Computed values

Compound  Symmetry  Case  Functional  Remark  Result  measured
3R-AgInO2  -  -  PBE+D3  -  a 3.300 Å; unit-cell parameter c 19.021 Å  a = 3.276, c = 18.875 Å (3-layer polytype, powder X-ray diffraction)
rock salt PrAs  -  -  vdW-DF-cx  -  average volume per atom 27.2 A^3/atom  volume 26.96 Å³/atom (diffraction)
SrZrO3  Pnma  -  r2SCAN meta-GGA  -  a 5.836 Å; unit-cell parameter b 8.205 Å; unit-cell parameter c 5.791 Å  a = 5.796, b = 5.817, c = 8.205 Å (orthorhombic perovskite, 295 K, Pbnm setting, powder XRD, on the paper's own axes)
fluorite-type PbF2  -  -  HSE06+D3  -  static k value 31.5  static permittivity 29 (fluorite, single crystal, 298 K)
Ba6Al4(B6O13)(B6O14)(BO3)2  P-1  r2SCAN-optimized structure  CAM-B3LYP  -  calculated electronic band gap 9.40 eV  -
KCu4AsS4  P21  -  r2SCAN+D3  -  a 6.432 Å; unit-cell parameter b 6.318 Å; unit-cell parameter c 9.466 Å; unit-cell angle β 102.45 degrees  -
Cr  Im-3m  -  RPBE  in its own antiferromagnetic order  net magnetic moment μ 0.00 μ_B/atom  -
KNb3O8  Cmcm  -  revPBE  the highest of several in any direction  ν_LO(Γ) 953 cm-1  -
EuF2  Fm-3m  -  HSEsol  -  Γ-point TO mode frequency 192 cm-1  zone-centre TO phonon 203 cm⁻¹ (fluorite, 80 K)
hexagonal YAlO3  -  -  SCAN  -  formation energy from the elements -3.57 eV per atom  YAlO3 (perovskite, Pnma): formation enthalpy -1813.4 kJ/mol (298 K)
rock salt CeS  -  -  r2SCAN+D4  -  formation energy from the elements -2.37 eV per atom  formation enthalpy -459.4 kJ/mol (298 K)
CoFe2O4  Imma  -  r2SCAN+U, Reuss's bound at 300 K  -  K_0 187 GPa  CoFe2O4 (inverse spinel, Fd-3m): bulk modulus 179.4 GPa (298 K, reciprocal of measured compressibility)